Computed values

Calculations on an intermetallic CoFe(010) slab (space group Cmmm, No. 65) (film 8.1 angstroms in thickness) with MACE-MPA-0 (machine-learned potential) yield an E_surf of 2.3 J/m2.

With PBEsol, we obtain for BaO2 (space group Immm) (under -1.6% of biaxial strain in the (100) plane) a unit-cell edge length a of 3.713 angstrom, a lattice constant b of 3.823 angstrom and a c-axis length of 6.644 angstrom.

With PBEsol, we obtain for ilmenite CdSnO3 (space group R-3) a ρ_calc of 7.097 g/cm3, a ⟨d_NN⟩ of 2.095 angstrom, a unit-cell edge length a of 5.493 angstrom, a c-axis length of 14.99 angstrom and a mean nearest-neighbour (NN) distance of tin for a coordination number of 6 of 2.092 angstrom. In the lab, CdSnO3 (R-3) shows a = 5.453, c = 14.96 Å. In the lab, CdSnO3 (perovskite type, Pnma) shows a density of 7.615 g/cm³ (X-ray cell volume).

With LDA, we obtain for the (010) surface plane of potassium sodium chloride K4NaCl5 (space group Immm, No. 71) (film 9.2 angstroms in thickness) an ionization potential of 6.5 eV.

Calculations on a neutral Si vacancy (site 3 of 8) in GeSi2 (space group P3m1) (48-atom cell, Ge-rich) with vdW-DF-C09 (remark: doubtful: it includes the strain energy of another functional's geometry) yield a formation energy of 2.5 eV.

Calculations on a SrCaSbI(110) slab (space group P4/mmm, No. 123) (film 6.6 angstroms in thickness) with HSE06+D4 yield an ionization potential of 4.2 eV.

Calculations on Ti4Ni4Ge2PtSi (space group Pm) with r²SCAN yield a DOS near E_F (about ±0.4 eV) of 0.675 states/eV per atom.

Calculations on an ultrathin sheet of TiSeTe (space group P3m1, No. 156) (5-layer-thick film) with rev-vdW-DF2 yield a DOS near E_F (about ±0.2 eV) of 0.384 states/eV per atom.

With WC, we obtain for a wurtzite AlSb(11-20) slab (space group P63mc, No. 186) (film 6.5 angstroms in thickness) a conduction band minimum below the vacuum level of 4.4 eV. In the lab, AlSb (zincblende, F-43m) shows an electron affinity of 3.65 eV.

Calculations on the (110) surface of RuCuAl2 (space group P4/mmm) (10.7 Å film) with LDA yield an E_surf of 1.9 J/m2.

With r²SCAN, we obtain for Ga substituting for Si (next to 1 Pd, 3 Pt and 5 Ti) in Ti2PtPdSi2 (space group Pmn21) (1 in 8) (remark: doubtful: it includes the strain energy of another functional's geometry) an energy of substitution of 0.8 eV.

Calculations on Na_Cr[0] in sodium chromium nitride NaCrN2 (space group I-42d, No. 122) (cell size N_atoms = 32) with PBE yield an average outward movement of the atoms coordinating the defect site of 0.456 angstrom and a max. displacement of host atoms of 0.519 angstrom.

With HSE06@PBE, we obtain for an ultrathin sheet of CaAsTe3 (space group R-3, No. 148) (2-layer-thick film) a conduction band minimum below the vacuum level of 4.5 eV.

With PBE, we obtain for a (100) thin film of intermetallic Ta2Ga3 (~10 Å thick ({310} of the parent cubic lattice), outermost Ga replaced by Al) a DOS near E_F (about ±0.2 eV) of 0.564 states/eV per atom.

With LDA, we obtain for a GeSiC(010) slab (space group C2/m, No. 12) (film 6.9 angstroms in thickness) a DOS near E_F (about ±0.2 eV) of 0.259 states/eV per atom.

Calculations on Al substituting for Pb in Au2Pb (space group Fd-3m) (1 in 8) with r²SCAN yield an energy of substitution of 1.0 eV.

With rev-vdW-DF2, we obtain for the (010) surface plane of cobalt tungsten phosphide CoWP (space group Pnma, No. 62) (film 5.6 angstroms in thickness) an E_vac − E_F of 5.1 eV.

Calculations on the barium bismuth lead oxide Ba2BiPbO6 (space group C2/m, No. 12) with r²SCAN yield a ρ_calc of 8.047 g/cm3, a ⟨d_NN⟩ of 2.288 angstrom, a unit-cell edge length a of 10.60 angstrom, a lattice constant b of 6.113 angstrom, a c-axis length of 6.155 angstrom and an angle β between the conventional lattice vectors a and c of 125.5 deg.

Calculations on SnGe6Si (space group P3m1, No. 156) with r²SCAN yield a unit-cell edge length a of 4.061 angstrom and a c-axis length of 13.37 angstrom.

Calculations on a CuSi2N3(110) slab (space group Cmc21, No. 36) (film 14.2 angstroms in thickness) with PBEsol yield a conduction band minimum below the vacuum level of 2.5 eV.

Calculations on Si_Bi in a sheet of BiTeI (+0.75% in-plane biaxial strain, 8.33% Si doping) with PBE+D3(BJ) (remark: doubtful) yield a conduction band minimum below the vacuum level of 4.8 eV.

With SevenNet-0 (machine-learned potential), we obtain for N substituting for O (next to 2 Hf and 1 Ti) in HfTiO4 (space group I-4m2) (1 in 20) an energy of substitution of 4.7 eV.

Calculations on V_Si[0] (site 1 of 8) in SiGe (space group P21, No. 4) (germanium-rich, 32 atoms/cell) with SevenNet-l3i5 (machine-learned potential) yield a formation energy of 2.5 eV.

Calculations on an InGaNSb(11-20) slab (space group R3m, No. 160) (film 3.9 angstroms in thickness) with LDA yield a calculated lowest direct band-gap energy E_dir of 1.711 eV.

With PBE, we obtain for Al3GaP3As (space group Cm, No. 8) a ρ_calc of 3.074 g/cm3, a ⟨d_NN⟩ of 2.392 angstrom, a unit-cell edge length a of 13.04 angstrom, a lattice constant b of 3.935 angstrom, a c-axis length of 6.810 angstrom and an angle β between the conventional lattice vectors a and c of 100.1 deg.

With PW91, we obtain for the ruthenium molybdenum silicide RuMo3Si8 (space group Cmmm, No. 65) (remark: doubtful: it includes the strain energy of another functional's geometry) a heat of formation of -0.2 eV atom⁻¹.

Calculations on the (001) surface plane of yttrium niobium oxide YNbO4 (space group P2/c, No. 13) (film 7.9 angstroms in thickness) with r²SCAN yield a conduction band minimum below the vacuum level of 3.5 eV.

With PBE, we obtain for N substituting for C (site 5 of 5) in SnSi4C5 (space group Cm) (1 in 15) an energy of substitution of -0.2 eV.

Calculations on an ultrathin sheet of scandium telluride Sc2Te3 (space group R-3m, No. 166) (1-layer-thick film) with r2SCAN+rVV10 yield a conduction band minimum below the vacuum level of 4.8 eV.

With PBE, we obtain for a sheet of WVSeS3 a DOS near E_F (about ±0.4 eV) of 0.465 states/eV per atom.

Calculations on an intermetallic Ni2CuZn(110) slab (space group Fm-3m, No. 225) (film 8.1 angstroms in thickness) with PBEsol (remark: doubtful) yield a DOS near E_F (about ±0.2 eV) of 0.618 states/eV per atom.

Calculations on SnGe2Si2 (space group Cm, No. 8) with r²SCAN yield a unit-cell edge length a of 21.23 angstrom, a lattice constant b of 4.042 angstrom, a c-axis length of 5.724 angstrom, a ρ_calc of 4.493 g/cm3, a ⟨d_NN⟩ of 2.443 angstrom and an angle β between the conventional lattice vectors a and c of 105.5 deg.